Simulation summary

We ran r2SCAN on beta-Cu2V2O7 (space group C2/c) and found that its theoretical minimum direct energy gap is 1.46 eV.

We ran HSE06 on AgBiS2 (space group R-3m) and found that its theoretical minimum direct energy gap is 1.85 eV and its theoretical Eg (with SOC) is 0.68 eV. In the lab, AgBiS2 (alloy, Fm-3m) shows a band gap of 0.98 eV (295 K, UV-Vis-NIR absorption).

We ran HSE06 on Ba3Sc2F12 (space group P4/mbm) and found that its theoretical minimum direct energy gap is 8.61 eV.

We ran HSE06 on PbAc2I2 (space group R-3m) and found that its theoretical minimum direct energy gap is 0.88 eV and its theoretical Eg (with SOC) is 0.38 eV.